Calculated properties

CoMn₂F₆ (space group #136) by r2SCAN+U → maximum on-site magnetic moment 4.25 μB, saturation magnetisation μ_0M_s 0.00 T, FM stabilisation energy against the most favourable competing order -21 meV per magnetic atom
Ca₃AgRuO₆ (space group #5) by r2SCAN → maximum on-site magnetic moment 1.59 μB, saturation magnetisation μ_0M_s 0.00 T, FM stabilisation energy against the most favourable competing order -12 meV per magnetic atom
Ag2NiO2 (space group C2/m) by r2SCAN (remark: the magnetic order is undecided) → maximum on-site magnetic moment 0.89 μB, saturation magnetisation μ_0M_s 0.00 T, unsigned degree of spin polarisation at E_F 0.0 %, FM stabilisation energy against the most favourable competing order -1 meV per magnetic atom
Zr₅VSb₃ (space group #193) by r2SCAN → maximum on-site magnetic moment 2.04 μB, saturation magnetisation μ_0M_s 0.00 T, unsigned degree of spin polarisation at E_F 0.0 %, FM stabilisation energy against the most favourable competing order -107 meV per magnetic atom
K₂CoFeO₄ (space group #17) by r2SCAN+U → maximum on-site magnetic moment 3.67 μB, saturation magnetisation μ_0M_s 0.00 T, FM stabilisation energy against the most favourable competing order -302 meV per magnetic atom
Cs₂MgCrCl₆ (space group #12) by r2SCAN+rVV10 → maximum on-site magnetic moment 3.42 μB, saturation magnetisation μ_0M_s 0.00 T, FM stabilisation energy against the most favourable competing order -1 meV per magnetic atom
LaZn (space group #63) by r2SCAN → maximum on-site magnetic moment 0.12 μB, saturation magnetisation μ_0M_s 0.06 T, unsigned degree of spin polarisation at E_F 3 %, FM stabilisation energy against the most favourable competing order 2 meV per magnetic atom
MnNiSb (space group #194) by r2SCAN → maximum on-site magnetic moment 3.81 μB, saturation magnetisation μ_0M_s 0.95 T, unsigned degree of spin polarisation at E_F 37 %, FM stabilisation energy against the most favourable competing order 5 meV per magnetic atom [observed: MnNiSb (C1_b half-Heusler, F-43m): saturation magnetisation = 0.842 T; MnNiSb (F-43m): ordered moment = 3.85 μB (for Mn, XMCD sum rules)]
MnClF2 (space group P4/mmm) by r2SCAN+rVV10 → maximum on-site magnetic moment 3.35 μB, saturation magnetisation μ_0M_s 0.68 T, unsigned degree of spin polarisation at E_F 100 %, FM stabilisation energy against the most favourable competing order 107 meV per magnetic atom
Li₄Mn₂Sb₃ (space group #44) by r2SCAN → maximum on-site magnetic moment 4.30 μB, saturation magnetisation μ_0M_s 0.52 T, unsigned degree of spin polarisation at E_F 100 %, FM stabilisation energy against the most favourable competing order 44 meV per magnetic atom
LaCo (space group #194) by r2SCAN → maximum on-site magnetic moment 1.39 μB, saturation magnetisation μ_0M_s 0.00 T, unsigned degree of spin polarisation at E_F 0.0 %, FM stabilisation energy against the most favourable competing order -68 meV per magnetic atom
RbVMoCl₆ (space group #149) by r2SCAN+U+rVV10 → maximum on-site magnetic moment 2.48 μB, saturation magnetisation μ_0M_s 0.00 T, FM stabilisation energy against the most favourable competing order -4 meV per magnetic atom
CsCoO₂ (space group #5) by r2SCAN+U → maximum on-site magnetic moment 2.70 μB, saturation magnetisation μ_0M_s 0.00 T, FM stabilisation energy against the most favourable competing order -263 meV per magnetic atom [observed: CsCoO2 (Cmce): ordered moment = 2.628 μB (for Co, 300 K, neutron powder diffraction)]
VSi₂O₂N₂ (space group #164) by r2SCAN+rVV10 → maximum on-site magnetic moment 2.00 μB, saturation magnetisation μ_0M_s 0.00 T, FM stabilisation energy against the most favourable competing order -452 meV per magnetic atom
BaFeON (space group #64) by r2SCAN → maximum on-site magnetic moment 3.18 μB, saturation magnetisation μ_0M_s 0.00 T, FM stabilisation energy against the most favourable competing order -476 meV per magnetic atom
Yb2FeP2 (space group Cmc21) by r2SCAN → maximum on-site magnetic moment 2.66 μB, saturation magnetisation μ_0M_s 0.00 T, unsigned degree of spin polarisation at E_F 0.0 %, FM stabilisation energy against the most favourable competing order -83.4 meV per magnetic atom